Calculated properties

When In6Sn [C2/m] is calculated with DFT-PBEsol, the V/N is 26 A^3/atom. We ran DFT-PBE on ordered Hf₀.₅Ti₀.₅WO₄ [No. 35] (+0.75% (001) biaxial strain) and found that its V/N is 12 A^3/atom. When trigonal Cs₃Sb₂Cl₉ [No. 164] is calculated with DFT-PBE, the V/N is 36 A^3/atom. Experiment gives Cs3Sb2Cl9 (P321) a volume of 33.68 Å³/atom (diffraction). When Sn₂OS [No. 115] is calculated with DFT (LDA), the V/N is 21 A^3/atom. We ran PBE+D3(BJ) on Ga₂AsBi [No. 115] (-2.25% (110) biaxial strain) and found that its V/N is 27 A^3/atom. We ran GFN1-xTB (tight binding) on 21R-SiC (-2% (0001) biaxial strain) and found that its V/N is 11 A^3/atom. Measurements on unstrained SiC (P3m1) find a volume of 10.33 Å³/atom (diffraction). When ordered In₀.₂Ga₀.₄Al₀.₄Sb [No. 8] is calculated with DFT-r2SCAN, the V/N is 30 A^3/atom. We ran PET-OMat-S (machine-learned potential) on ordered ZnS₀.₅Se₀.₅ [No. 156] (under uniaxial strain of -1.5% in the [0001] direction) and found that its V/N is 22 A^3/atom. When ordered Hf₀.₇₅Zr₀.₂₅O₂ [No. 111] is calculated with DFT-PBEsol, the V/N is 11 A^3/atom. When SnSi4C5 [R3m] is calculated with PET-OMAD-S+D3(BJ) (machine-learned potential), the V/N is 11 A^3/atom. When β-HGaO₂ [No. 31] is calculated with PET-OMAD-S (machine-learned potential), the V/N is 8 A^3/atom. In experiments on HGaO2 (Pnma), the volume is 8.22 Å³/atom (293 K, diffraction). We ran DFT-PBE on Ag2CuSn [Pmn21] (at 12 GPa) and found that its V/N is 16 A^3/atom.